{"formula": "AlMoCo6", "sg": "P4/mmm", "xc": "DFT-LDA", "magnetization M [Bohr magnetons per atom]": 0.05}
{"formula": "NbVSe₄", "case": "free-standing 2D crystal", "xc": "GGA-PBEsol", "magnetization M [Bohr magnetons per atom]": 0.20}
{"formula": "V3Pb4O13Se", "sg": "R3m", "xc": "r2SCAN meta-GGA", "magnetization M [Bohr magnetons per atom]": 0.14}
{"formula": "RuFe4", "sg": "Fmmm", "case": "+3.6% shear strain between [001] and [100]", "xc": "GGA-PBEsol", "magnetization M [Bohr magnetons per atom]": 1.96}
{"formula": "Cu₇Co₂Fe₃", "sg": "P4̄m2", "case": "at 16 GPa", "xc": "GGA-PBE", "magnetization M [Bohr magnetons per atom]": 0.92}
{"formula": "Pr2O3", "sg": "P-3m1", "case": "+1% uniaxial strain along [0001]", "xc": "MS2", "magnetization M [Bohr magnetons per atom]": 0.80}
{"formula": "Ni₄Pt₄CoFe₃", "sg": "Pmm2", "xc": "GGA-PBEsol", "magnetization M [Bohr magnetons per atom]": 1.26}
{"formula": "Li4FeF7", "sg": "F-43m", "xc": "GGA-PBEsol", "magnetization M [Bohr magnetons per atom]": 0.42}
{"formula": "V₃NbO₈", "sg": "Cm", "case": "ferromagnetic order", "xc": "GGA-PBE", "magnetization M [Bohr magnetons per atom]": 0.33}
{"formula": "MnFe2CoNi8", "sg": "Pmm2", "case": "+2.4% uniaxial strain along [010]", "xc": "DFT-LDA", "magnetization M [Bohr magnetons per atom]": 1.29}
{"formula": "NiFe₂Ru", "sg": "P4/mmm", "case": "at 20 GPa", "xc": "TPSS", "magnetization M [Bohr magnetons per atom]": 1.25}
{"formula": "VWSe₄", "sg": "P6̄m2", "xc": "GGA-PBEsol", "magnetization M [Bohr magnetons per atom]": 0.14}
{"formula": "Mn3CoCu2Al6", "sg": "P4/mmm", "case": "at 5 GPa", "xc": "GGA-PBEsol", "magnetization M [Bohr magnetons per atom]": 0.47}
{"formula": "V₂AgLaO₆", "sg": "P4/mmm", "xc": "WC", "magnetization M [Bohr magnetons per atom]": 0.16}
{"formula": "HMnO₂", "sg": "Cmcm", "xc": "r2SCAN meta-GGA", "magnetization M [Bohr magnetons per atom]": 1.00}
{"formula": "CoFeB", "sg": "Cm", "case": "uniaxially strained by +1.6% along [010], zero transverse strain", "xc": "GGA-PBEsol", "magnetization M [Bohr magnetons per atom]": 0.95}
{"formula": "VNi2Pb", "sg": "Fm-3m", "xc": "GGA-PBE", "remark": "doubtful", "magnetization M [Bohr magnetons per atom]": 0.36}
{"formula": "CaFeSi2O6", "sg": "C2/c", "case": "spins ferromagnetic", "xc": "AM05", "magnetization M [Bohr magnetons per atom]": 0.40}
{"formula": "Ru₂SrBaO₆", "sg": "Imm2", "case": "+1% biaxial strain parallel to (001), zero out-of-plane strain", "xc": "GGA-PBE", "magnetization M [Bohr magnetons per atom]": 0.39}
{"formula": "NbTaV₂O₈", "sg": "Imm2", "case": "spins antiparallel between neighbouring (001) planes", "xc": "GGA-PBEsol", "magnetization M [Bohr magnetons per atom]": 0.00}
{"formula": "VNCl", "sg": "Cmmm", "xc": "r2SCAN+D3(BJ)-ATM", "magnetization M [Bohr magnetons per atom]": 0.24}
{"formula": "trilithium hexafluorovanadate", "sg": "P2₁/c", "xc": "r2SCAN meta-GGA", "magnetization M [Bohr magnetons per atom]": 0.20}
{"formula": "CoRb₃F₅", "sg": "P4/mbm", "xc": "PBE+U", "magnetization M [Bohr magnetons per atom]": 0.33}
{"formula": "ZrVH4", "sg": "R-3m", "xc": "GGA-PBE", "remark": "doubtful", "magnetization M [Bohr magnetons per atom]": 0.16}
{"formula": "IrRuTa₂O₈", "sg": "Cmmm", "xc": "LAK", "magnetization M [Bohr magnetons per atom]": 0.09}
{"formula": "Pt₃Ir₃Mn₂B₂", "sg": "P4mm", "xc": "r2SCAN meta-GGA", "magnetization M [Bohr magnetons per atom]": 1.02}
{"formula": "FeSO₄F", "sg": "C2/c", "xc": "r2SCAN meta-GGA", "magnetization M [Bohr magnetons per atom]": 0.00}
{"formula": "Sn₂Ni₃Mn₃", "sg": "Pm", "case": "uniaxially strained by +2.4% along [100], zero transverse strain", "measured": "unstrained Ni1.5Mn1.5Sn (alloy, Fm-3m): saturation moment per atom 1 μB (3 K, SQUID M(H) extrapolated from 7 T to zero field)", "xc": "r2SCAN meta-GGA", "magnetization M [Bohr magnetons per atom]": 0.61}
{"formula": "SnCo₂PO₇", "sg": "Cm", "xc": "PBE+U", "magnetization M [Bohr magnetons per atom]": 0.00}
{"formula": "MnMgCsF₆", "sg": "Imma", "xc": "r2SCAN meta-GGA", "magnetization M [Bohr magnetons per atom]": 0.00}
{"formula": "SnFe₆LiGe₃", "sg": "R3m", "case": "(0001) in-plane biaxial strain of -1.6%", "xc": "GGA-PBEsol", "remark": "doubtful", "magnetization M [Bohr magnetons per atom]": 0.85}
{"formula": "Ni₂YB₂", "sg": "C2/c", "xc": "GGA-PBE", "magnetization M [Bohr magnetons per atom]": 0.00}